DFT results

Within HSE06@PBE, a (11-20) slab of potassium yttrium fluoride KYF4 in R-3m (film 4.0 angstroms in thickness) is found to have a calculated min. direct gap of 8.614 eV.
HfZr3NbC3N2 in Imm2 was studied in PET-MAD-S 1.6 (machine-learned potential), where its B_0 equals 234 GPa.
HfTiN2 in P4/mmm was studied in PET-OMAD-S (machine-learned potential), where its average volume per atom equals 10.4 Å³ per atom.
Within DFT (r2SCAN), a neutral Al vacancy (VAl) (site 1 of 2) in thiogallate-type CdAl2Se4 (periodic cell with 35 atoms) is found to have a calculated maximum gap around the Fermi energy of 0.743 eV and a calculated energy of the lowest unoccupied state relative to the highest occupied state of 0.743 eV. In experiments on undoped CdAl2Se4 (I-4), the band gap is 3.07 eV (single crystal, 85 K, transmittance and reflectance).
A film with its surfaces parallel to the (100) planes of Al3P2As (roughly 8 Å in thickness, a {110} face of the cubic parent, outermost arsenic substituted with antimony) was studied in DFT-PBEsol, where its EA equals 4.39 eV.
Within DFT (LDA), spinel Ni2GeO4 (remark: doubtful) is found to have a maximum local spin moment of 1.518 μ_B. As measured, it has an ordered moment of 2.2 μB (spinel, for Ni, neutron diffraction).
Within BLYP, wurtzite AlN in P63mc (remark: doubtful: it includes the strain energy of another functional's geometry) is found to have a formation energy per atom of -1.73 eV atom⁻¹. Measurements on AlN (P63mc) find a formation enthalpy of -76.47 kcal/mol (single crystal, 298.15 K, direct nitridation calorimetry).
thortveitite-type Mg2As2O7 in C2/m was studied in DFT (r2SCAN), where its formation energy per atom equals -2.05 eV atom⁻¹.
Within DFT-PBEsol, a neutral O vacancy (VO) (site 3 of 3) in tantalum oxide Ta2O5 in Pbam (periodic cell with 28 atoms) is found to have an average outward breathing displacement of the defect's nearest neighbours of -0.230 Å and a largest atomic shift in the host crystal of 0.475 Å.
Within DFT-PBE, HfTi2Co3Ge2Si in Pm (remark: doubtful: it includes the strain energy of another functional's geometry) is found to have an alloy formation enthalpy from the P3 parent compounds Ti3Co3Ge2Si and Hf3Co3Ge2Si of 1.009 meV per atom.
Within DFT-PBEsol, CsRbSnI4Br2 in I-4m2 is found to have an average volume per atom of 40.0 Å³ per atom.
Ti4Co4SbAs3 in P-43m was studied in DFT-PBEsol, where its G_VRH equals 92.54 GPa, its Hill Young's modulus E_H equals 235.5 GPa, its Γ-point frequency of the computational cell's topmost phonon branch equals 326.8 1/cm, its alloy formation enthalpy from the F-43m parent compounds TiCoSb and TiCoAs equals 26.32 meV per atom, its ν (Hill average) equals 0.272 and its longitudinal sound speed in the polycrystalline material equals 6.382 km s⁻¹.
A (11-20) slab of ordered Cd0.8Zn0.2Te in R3m (film 4.5 angstroms in thickness) was studied in optB88-vdW, where its E_vac − E_VBM equals 5.52 eV.
In3GaP4 in P-43m was studied in DFT-PBE, where its speed of sound (shear waves, polycrystal) equals 2.790 km s⁻¹ and its θ_D^el equals 316.2 K.
A (100) slab of zirconium oxide ZrO2 in C2/m (film 6.3 angstroms in thickness) was studied in DFT-PBEsol, where its surface energy σ equals 0.66 J/m2. When ZrO2 (monoclinic, P21/c) is measured, the mean surface energy is 1.9 J/m² (surface enthalpy, derived from calorimetric data).
Within DFT-PBEsol, Mn4Sb3As in P-6m2 (remark: doubtful: it includes the strain energy of another functional's geometry) is found to have an alloy formation enthalpy from the P63/mmc parent compounds MnSb and MnAs of 35.90 meV per atom.
Within PET-OMat-S (machine-learned potential), the (110) surface of HgMgS2 in P4/mmm (10.7 Å film) is found to have a surface energy σ of 0.21 J/m2.
Within DFT-PBE, the (11-20) surface of NaCrSSe in R3m (5.5 Å film) is found to have a surface energy σ of 0.70 J/m2.
Within DFT (r2SCAN), a sheet of Sn3ZnO4 (remark: doubtful) is found to have an E_vac − E_VBM of 5.16 eV.
Within DFT-PBEsol, Al5GaN4P2 in P31m is found to have a B_0 of 139 GPa.
Within hybrid DFT (HSE06), a two-dimensional (2D) nanosheet of platinum sulfide PtS2 in P-3m1 (2 layers thick) is found to have an EA of 4.61 eV.
Within DFT (LDA), a (100) slab of barium nickel sulfide BaNiS2 in P4/nmm (film 10.8 angstroms in thickness) is found to have an average DOS within approximately ±0.2 eV of the Fermi level of 0.539 states/eV per atom.
A (110) slab of intermetallic Ru2PtNi in Pmmm (film 6.5 angstroms in thickness) was studied in DFT-PBEsol, where its work function φ equals 5.27 eV.
Within DFT-PBE, a neutral Si vacancy (VSi) (site 2 of 2) in HfZrSi2O8 in I-4m2 (periodic cell with 36 atoms) is found to have a total spin magnetic moment of the cell of 3.998 μ_B and a maximum local spin moment of 0.695 μ_B.